Simulation summary

Formula & Symmetry & Case & Theory & Remark & Result & experiment \\
\hline
Ru2ZnGe & P4/mmm & - & optB88-vdW & - & electronic DOS in a window of about ±0.4 eV centered on the Fermi energy 0.965 states/eV per atom & - \\
ordered TiPtSi0.5Ge0.5 & P-4m2 & 1/1 superlattice & LDA & doubtful & conduction-band effective mass 0.52 m_0 & - \\
Ni2SnBi & P-6m2 & 1/1 superlattice & PBEsol & - & bulk modulus B 117 GPa & - \\
tungsten ditelluride & - & nanosheet, bilayer, 0° twist, Te atop Te & rev-vdW-DF2 & - & binding energy per unit area between the two layers 0.203 J m⁻² & - \\
MoGeSi & Cmmm & - & PBEsol & - & mean atomic volume 14.4 A^3/atom & - \\
thallium lead iodide & Cmcm & - & PBEsol & - & mean atomic volume 39.7 A^3/atom & volume 40.81 Å³/atom (diffraction) \\
ordered In0.5Ga0.5Se & - & nanosheet, bilayer, 0° twist, Se atop Se & HSE06 & doubtful & ionization energy 6.28 eV & - \\
Bi2Se2Te & - & nanosheet & PBE+D3(BJ) & - & formation enthalpy -0.23 eV/atom & - \\
Mg2TlInH6 & P4/mmm & 1/1 superlattice & LDA & doubtful: it includes the strain energy of another functional's geometry & formation enthalpy 0.12 eV/atom & - \\
TiTaSiGe & Pmm2 & - & PET-OMat-S (machine-learned potential) & - & mean atomic volume 16.1 A^3/atom & - \\
ordered YAuSn0.5Ge0.5 & P3m1 & 1/1 superlattice & PBE & - & computed band gap E_g 0.00 eV & - \\
InGaAl2O6 & Cm & 1 + 1 superlattice & SevenNet-0 (machine-learned potential) & - & mean atomic volume 11.2 A^3/atom & - \\